PBEsol run on Ca3 Se4 V1 in Pm3̄m finished: transverse speed of sound in a polycrystal = 2.937 km/s, elastic Debye temperature = 339.2 K
r2SCAN run on W1 Zr1 in Cmmm, in the ZrTa lattice finished: transverse speed of sound in a polycrystal = 1.866 km/s, elastic Debye temperature = 229.9 K
PET-MAD-S 1.6 (machine-learned potential) run on Al1 In3 N6 Sc2 in Fmmm, 67% unlike-species pairs, Fmmm ordering finished: transverse speed of sound in a polycrystal = 4.434 km/s, elastic Debye temperature = 648.4 K
PBEsol run on Al3As2Sb in P3m1 finished: transverse speed of sound in a polycrystal = 2.985 km/s, elastic Debye temperature = 338.4 K
PBE+U run on ZrGeO4 in Cmmm finished: transverse speed of sound in a polycrystal = 4.317 km/s, elastic Debye temperature = 635.2 K
LDA run on B1 Ga1 N2 in R3m finished: transverse speed of sound in a polycrystal = 5.153 km/s, elastic Debye temperature = 838.0 K
PBE run on ordered Na₀.₂₅Li₀.₇₅H in Pmmm finished: transverse speed of sound in a polycrystal = 5.531 km/s, elastic Debye temperature = 848.3 K
PBE+D3(BJ) run on tantalum(IV) selenide in Pa3̄ finished: transverse speed of sound in a polycrystal = 1.971 km/s, elastic Debye temperature = 239.1 K [expt.: TaSe2 (1T, commensurate CDW (star-of-David), triclinic AC stacking, P-1): Debye temperature 206 K (single crystal, calorimetric, specific heat)]